When Mn3Sn [P6_3/mmc] (+2.4% [0001]/[1-100] shear strain) is calculated with HSE06, the computed electronic band gap is 0.00 eV.
We ran HSE06 on Cu3Ni2 [P-3m1] and found that its computed electronic band gap is 0.00 eV.
When FePd3Pt5 [Imm2] (ferromagnetic (001) planes stacked antiferromagnetically) is calculated with HSE06, the computed electronic band gap is 0.00 eV.
We ran LDA on ZnGaSnSb3 [Imm2] and found that its computed electronic band gap is 0.00 eV.
When Ta2MoCoIr2Si3 [Amm2] is calculated with r2SCAN, the computed electronic band gap is 0.00 eV.
When Mg3NbAu4 [P4/mmm] (-1% (001) biaxial strain) is calculated with HSE06, the computed electronic band gap is 0.00 eV.
We ran HSE06 on Ag2CdSnSe4 [Fmm2] and found that its computed electronic band gap is 0.74 eV.
We ran HLE17 on BeCdHg4Zn2Te8 [Cm] (at 4 gigapascals) and found that its computed electronic band gap is 0.65 eV.
When UWN4 [P4/mmm] (+1% (001) biaxial strain) is calculated with HSE12, the computed electronic band gap is 0.00 eV.
When CaBeAsH [P3m1] is calculated with HSE06, the computed electronic band gap is 1.96 eV.
When Ba2ZnSeO6 [Fm-3m] is calculated with HSE06, the computed electronic band gap is 1.22 eV.
When Au2CuSn4 [R-3m] is calculated with MS-PBEl, the computed electronic band gap is 0.00 eV.
We ran r2SCAN on MgLa3Ru [Pm-3m] (+1% biaxial strain in the (001) plane) and found that its computed electronic band gap is 0.00 eV.
We ran HSE03 on RuWO5 [Amm2] (+1.5% (100) biaxial strain) and found that its computed electronic band gap is 0.00 eV.
When Cs2CdSi [Cmcm] is calculated with LDA (remark: doubtful: the gap is so narrow that the bands may be crossed or inverted), the computed electronic band gap is 0.08 eV.
We ran r2SCAN on Ca2Se3 [P-1] (in the Ba2Se3 lattice) and found that its computed electronic band gap is 1.12 eV.
We ran r2SCAN on MgGe2 [R-3m] and found that its computed electronic band gap is 0.00 eV.
We ran HSE06 on Ti2SiWC4 [P3m1] and found that its computed electronic band gap is 0.00 eV.
When ordered ZnS0.5Se0.5 [P3m1] is calculated with PBEsol+SOC, the computed electronic band gap is 1.34 eV.
When Ag2O3 [Fdd2] (+3.38% [010]/[001] shear strain) is calculated with r2SCAN, the computed electronic band gap is 0.65 eV.
We ran mBEEF on RuFe2ZnC [P4/mmm] and found that its computed electronic band gap is 0.00 eV.
We ran HSE06+D3 on SbN2F5 [Immm] and found that its computed electronic band gap is 6.34 eV.
When TiSnPtSe6 [P312] (at 4 gigapascals) is calculated with B3LYP (remark: doubtful: the k-points may have missed a band edge, or a crossing of bands), the computed electronic band gap is 0.65 eV.
When C5H10N2O5 [C2/c] is calculated with r²SCAN+D3(BJ), the computed electronic band gap is 5.39 eV.
We ran MVS on CaSe [R-3m] and found that its computed electronic band gap is 3.60 eV. Experiment gives CaSe (NaCl type, Fm-3m) a band gap of 3.85 eV (single crystal, 2 K, indirect, X conduction band to Γ valence band).
When Cs2AgBiBr6 double perovskite (+1.2% (001) biaxial strain) is calculated with LDA, the computed electronic band gap is 0.94 eV. Experimentally, Cs2AgBiBr6 (double perovskite, Fm-3m) has a band gap of 2.19 eV (earlier high-pressure experiment).
We ran PBEsol on Tl3AsS3 [R3m] (+1.6% (0001) biaxial strain) and found that its computed electronic band gap is 0.74 eV.
When HfNb2WC3 [R3m] is calculated with revTPSS, the computed electronic band gap is 0.00 eV.
We ran r²SCANh on CsRbPdSe2 [Imm2] and found that its computed electronic band gap is 1.74 eV.
When ZnSnGePAs [P1] (+1% (001) biaxial strain) is calculated with HSE03+SOC, the computed electronic band gap is 0.37 eV.
We ran M05-2X on C6H2F4 [P2_1/c] and found that its computed electronic band gap is 7.76 eV.
We ran HSE06 on Pd5ZnBi [P4/mmm] and found that its computed electronic band gap is 0.00 eV.